According to r2SCAN+rVV10, NaHCl2 (space group C2/m, #12) has a bulk elastic modulus of 15 GPa. According to r²SCAN, NdNbO4 (space group C2/c) has a bulk elastic modulus of 125 GPa. According to r²SCAN, CaMgF4 (space group Cmc21) has a bulk elastic modulus of 77 GPa. At the r²SCAN level, B2 CuZn shows a bulk elastic modulus of 136 GPa. In experiments on it, the bulk modulus is 116.2 GPa (from measured elastic constants). According to r²SCAN, Ruddlesden-Popper barium orthoplumbate has a bulk elastic modulus of 97 GPa. According to r²SCAN, Na2BaHgSb2 (space group P3m1, #156) has a bulk elastic modulus of 32 GPa. At the r²SCAN level, Li4O(O2) (space group C2/m, #12) shows a bulk elastic modulus of 78 GPa. At the r²SCAN level, L10 manganese aluminum shows a bulk elastic modulus of 97 GPa. According to r2SCAN+U, Sc2MoO6 (space group P321, #150) has a bulk elastic modulus of 168 GPa. At the r²SCAN level, CuTaO3 (space group R-3c, #167) shows a bulk elastic modulus of 236 GPa. At the r²SCAN level, stibiotantalite (TaSbO4) shows a bulk elastic modulus of 81 GPa. At the r²SCAN level, CaTiGeO5 (space group Cc, #9) shows a bulk elastic modulus of 114 GPa. At the r²SCAN level, BaScO(BO3) (space group P-6, #174) shows a bulk elastic modulus of 103 GPa. At the r²SCAN level, BiRhO3 (space group R3c, #161) shows a bulk elastic modulus of 146 GPa. According to r²SCAN, FrUTaO6 (space group P4122) has a bulk elastic modulus of 98 GPa. At the r²SCAN level, GdCo2B2 (space group I4/mmm, #139) shows a bulk elastic modulus of 152 GPa. At the r²SCAN level, Mn4BeB4 (space group Immm, #71) shows a bulk elastic modulus of 171 GPa. At the GGA-PBEsol level, BaDyS2 (space group Fd-3m, #227) shows a bulk elastic modulus of 73 GPa. At the r²SCAN level, ScOsB2 (space group Pnma, #62) shows a bulk elastic modulus of 241 GPa. At the r²SCAN level, Mg2Co5SiB2 (space group P4/mbm, #127) shows a bulk elastic modulus of 209 GPa. At the r²SCAN level, Sn4Po3Te (space group Pm-3m) shows a bulk elastic modulus of 43 GPa. At the r²SCAN level, inverse spinel zinc orthostannate (space group P4122, #91) shows a bulk elastic modulus of 164 GPa. In the lab, Zn2SnO4 (inverse cubic spinel, Fd-3m) shows a bulk modulus of 150 GPa (300 K, high-pressure synchrotron powder XRD). At the r2SCAN+rVV10 level, barium hexafluorosilicate (space group R-3m, #166) shows a bulk elastic modulus of 68 GPa. According to r2SCAN+rVV10, LuIn11P12S48 (space group P2, #3) (NM calculation) has a bulk elastic modulus of 26 GPa.